[r²SCAN+rVV10] tetragonal BaCrP (P4/nmm): maximum on-site magnetic moment = 3.04 μB, Js = 0.00 T, Fermi-level spin polarization magnitude = 0.0 %, energy change from FM to the most stable non-FM ordering = -277 meV per magnetic atom
[derived from r²SCAN and from the RPA on formation and cohesion (on PBE's orbitals)] CeNH (F-43m): RPA correction to the formation energy = 0.10 eV/atom
[r2SCAN] tetragonal KCuCl2F (I4/mcm): calculated minimum vertical gap between the valence and conduction bands = 1.04 eV
[r²SCAN+U] infinite-layer SrFeO2: volume per atom = 13.9 Å3/atom [observed: volume 13.84 Å³/atom (diffraction)]
[r²SCAN+rVV10] trigonal Li2VF6 (P-31m): volume per atom = 9.7 Å3/atom
[PBE] orthorhombic SbSBr (Pnma): mass per unit volume = 4.17 g/cc, signed distance to the hull of all other phases (positive above) = -21 meV per atom, E_coh = 2.83 eV/atom [observed: density 4.94 g/cm³ (298 K, X-ray)]
[r2SCAN] tetragonal Ru2TlGe2 (I4/mmm): mass per unit volume = 10.26 g/cc, signed distance to the hull of all other phases (positive above) = 271 meV per atom, E_coh = 4.43 eV/atom, electronic DOS g(EF) = 0.83 per eV per atom
[r2SCAN] triclinic Cs5BiO5 (P1), spin-paired calculation: calculated minimum vertical gap between the valence and conduction bands = 1.94 eV
[r2SCAN] monoclinic Cs2Cu4ClF11 (C2): maximum on-site magnetic moment = 0.97 μB, Js = 0.00 T, energy change from FM to the most stable non-FM ordering = -45 meV per magnetic atom
[r2SCAN] cubic YbLu2O4 (Fd-3m): volume per atom = 14.9 Å3/atom
[r²SCAN+U] triclinic FeTcF6 (P-1): ΔEf = -2.52 eV/atom
[r2SCAN] hexagonal UCuSi (P63/mmc): maximum on-site magnetic moment = 2.43 μB, Fermi-level spin polarization magnitude = 95 %
[r²SCAN+U+rVV10] orthorhombic Sr2MnGaO5 (Ima2): maximum on-site magnetic moment = 3.24 μB, Js = 0.00 T, energy change from FM to the most stable non-FM ordering = -34 meV per magnetic atom [observed: ordered moment 3.16 μB (for Mn, neutron powder diffraction)]
[r2SCAN] Hf6Co16Si7 (Fm-3m): maximum on-site magnetic moment = 1.13 μB, Js = 0.00 T, Fermi-level spin polarization magnitude = 0.0 %, energy change from FM to the most stable non-FM ordering = -24 meV per magnetic atom
[r²SCAN+U+rVV10] orthorhombic Na3CrCl5 (Cmmm): net spin moment = 0.00 μ_B/atom
[vdW-DF3-opt2] rhombohedral IrSiTe3 (R-3): mass per unit volume = 7.66 g/cc